Calculations on Ag₃CsSe₂ (C2/m) with HSE06 yield an average volume per atom of 27.0 Å^3/atom. In experiments on it, the volume is 26.02 Å³/atom (diffraction). Calculations on the (101̄0) facet of In₆Ni₅Nd₇Ge₃ (P6̄) with r²SCAN yield a r2SCAN molecular adsorption energy of H₂O of -0.92 eV. Calculations on the (101̄3) facet of InHf₂N (P6₃/mmc) with r²SCAN yield an E_surf of 1.68 J m-2. Calculations on Zn₂CdMgTe₄ (I4̄2m) with DD-r2SCANH with spin-orbit coupling yield a theoretical band-gap energy of 2.26 eV. With HSEsol, we obtain for Cd₄Mg₁₂Te₁₅S (R3m) an average volume per atom of 32.6 Å^3/atom. With r²SCAN, we obtain for V₅C₂ (P1̄) a G-modulus of 103 GPa and a modulus of elasticity of 270 GPa. Calculations on trirutile-type Al₂TeO₆ (ion: O, by: vacancy, directions: 3) with HSE06 (on a learned potential's structures, which DFT didn't relax again where its forces were small, with any size correction from that potential's own relaxations, and in HSE06's lattice) (remark: here with no correction for the supercell's size) yield an Em(V_O) for 3D percolation (HSE06) of 2.48 eV. Calculations on ZnHgGe₂As₄ (I4̄) with r2SCAN+rVV10 yield a G-modulus of 37 GPa and a modulus of elasticity of 93 GPa. With r²SCAN, we obtain for RbCu2TaTe4 (Ama2) a theoretical band-gap energy of 1.43 eV. With r²SCAN, we obtain for Cu₂GeS₃ (copper germanium sulfide) (Imm2) an E_f of -0.41 eV per atom. Experiment gives Cu2GeS3 (Cc) a formation enthalpy of -214 kJ/mol (by electromotive force measurements). Calculations on TaBe₈Cd₁₅O₂₄ (P1) with r²SCAN yield a D_calc of 6.56 g/cm³, an energy above the convex hull of competing phases of 138 meV per atom, a cohesion energy of 4.35 eV per atom and a density of states at the Fermi energy of 0.08 per eV per atom. With r²SCAN, we obtain for NbMg₇Pr₂₄ (P4/mmm) an average volume per atom of 32.3 Å^3/atom. With the study of doping limits (r2SCAN+rVV10, against HSE06's band edges), we obtain for TiGeO₄ (I4₁md) a p-type doping limit above the VBM of 1.00 eV and an n-type doping limit below the CBM of -0.27 eV. Calculations on Au₃Lu (Pmmn) with r²SCAN yield a theoretical band-gap energy of 0.00 eV. Calculations on V₂Hf₂C₃ (R3̄m) with r²SCAN yield an area-weighted mean surface energy from the Wulff construction of 1.947 J m-2, a Wulff area fraction of the main facet family of 68 %, an equilibrium crystal shape (ECS) flatness of 1, a crystal elongation from the Wulff construction of 1.05, a Wadell sphericity of the Wulff polyhedron of 0.89 and a 5 nm particle formation energy of -0.532 eV per atom. Calculations on AlVMn₂ (Fm3̄m) with r²SCAN yield a crystal elongation from the Wulff construction of 1, an equilibrium crystal shape (ECS) flatness of 1, a Wulff area fraction of the main facet family of 53 %, an area-weighted mean surface energy from the Wulff construction of 1.98 J m-2, a 5 nm particle formation energy of -0.145 eV per atom and a Wadell sphericity of the Wulff polyhedron of 0.96. With r2SCAN+rVV10, we obtain for Ce2Ni2Zn (Immm) an E_f of -0.30 eV per atom. With HSE06, we obtain for PdCu₈Sr₇O₁₆ (C2/m) a D_calc of 5.93 g/cm³ and an energy above the convex hull of competing phases of 101 meV per atom. Calculations on BaZnCO₃F₂ (P6₃/m) with r²SCAN yield an average volume per atom of 12.5 Å^3/atom. Measurements on it find a volume of 12.56 Å³/atom (diffraction). With HSE06 with independent particles, at long wavelengths, we obtain for Al₁₆C₈TeS₇ (I4̄) (wavelength: 500) an independent-particle refractive index n(λ → ∞) from the HSE06 band structure of 2.43 and a zero-frequency IPA birefringence from the HSE06 band structure of 0.061. Calculations on CuLuBa₂O₄ (P4/mmm) with the study of doping limits (r2SCAN, against HSE06's band edges) yield an n-type doping limit below the CBM of 1.056 eV and a p-type doping limit above the VBM of 0.91 eV. With HSEsol, we obtain for CuBe2GaTe4 (I-42m) an average volume per atom of 24.2 Å^3/atom. Calculations on the (110) facet of K₃SbS₄ (potassium thioantimonate) (I4̄3m) with r²SCAN (remark: may be polar) yield an E_surf of 0.65 J m-2. Calculations on InCd₂LiS₄ (Cm) with HSE06 yield a theoretical band-gap energy of 2.36 eV.